First-principles data

Calculations on InB₂N₃ (Cmcm, orthorhombic) with LDA (remark: doubtful) yield an orientationally averaged effective hole mass (harmonic average) of 0.995 mₑ.
With r²SCAN+rVV10, we obtain for MnO₂ (P4₂nm, tetragonal) (at 8 GPa) an orientationally averaged effective hole mass (harmonic average) of 1.668 mₑ and a maximum site-projected spin moment of 2.665 μ_B. Measurements on MnO2 (rutile, P42/mnm) at ambient pressure find an ordered moment of 2.34 μB (for Mn, neutron scattering).
With GLLB-SC, we obtain for HfPtS₂Se₂ (P3m1, trigonal) an orientationally averaged effective hole mass (harmonic average) of 1.359 mₑ.
Calculations on BiAsO₄ (I4₁/a, tetragonal) (+2% biaxial strain in the (001) plane) with AM05 yield an orientationally averaged effective hole mass (harmonic average) of 1.079 mₑ.
With GFN1-xTB (tight binding), we obtain for GeSi₂ (Cm, monoclinic) (+1.5% uniaxial strain along [001]) (remark: doubtful: the gap is so narrow that the bands may be inverted) an orientationally averaged effective hole mass (harmonic average) of 0.261 mₑ.
Calculations on anatase TiO₂ (+1.6% biaxial strain in the (100) plane, other dimensions held) with mBJ yield an orientationally averaged effective hole mass (harmonic average) of 2.048 mₑ. As measured, unstrained TiO2 (anatase, I41/amd) has a hole mass of 0.8 m_e.
With r²SCAN, we obtain for InGa₂AlO₆ (R3, rhombohedral) (-3% uniaxial strain along [0001]) an orientationally averaged effective hole mass (harmonic average) of 1.764 mₑ.
Calculations on GeHf5N8 (R-3m) with PBEsol yield an orientationally averaged effective hole mass (harmonic average) of 0.602 mₑ.
With optB88-vdW, we obtain for W₂Mo₂Se₃Te₅ (P3m1, trigonal) (+1% uniaxial strain along [0001]) an orientationally averaged effective hole mass (harmonic average) of 0.745 mₑ.
Calculations on cubic perovskite SrSnO₃ with LAK (remark: doubtful) yield an orientationally averaged effective hole mass (harmonic average) of 1.060 mₑ.
With vdW-DF-cx, we obtain for K2NiF4-type Sr₂SnO₄ (I4/mmm, tetragonal) an orientationally averaged effective hole mass (harmonic average) of 1.323 mₑ.
With PBEsol, we obtain for InGaAlP₃ (P3m1, trigonal) an orientationally averaged effective hole mass (harmonic average) of 0.274 mₑ.
Calculations on RbAlO₂ (Fd3̄m, cubic) (+3% biaxial strain in the (110) plane) with r²SCAN (remark: doubtful) yield an orientationally averaged effective hole mass (harmonic average) of 1.536 mₑ.
Calculations on InAlZnO₄ (R3m, rhombohedral) with LDA yield an orientationally averaged effective hole mass (harmonic average) of 2.214 mₑ.
With mBJ, we obtain for Sb2SiO5 (Cmc21) an orientationally averaged effective hole mass (harmonic average) of 2.165 mₑ.
With r²SCAN, we obtain for ordered AlP₀.₂₅As₀.₇₅ (Pmm2, orthorhombic) (-2.4% biaxial strain in the (001) plane, other dimensions held) an orientationally averaged effective hole mass (harmonic average) of 0.303 mₑ, a strain energy per atom of 15.40 meV/atom and an average in-plane normal stress (+ tensile, − compressive) of -4.822 GPa.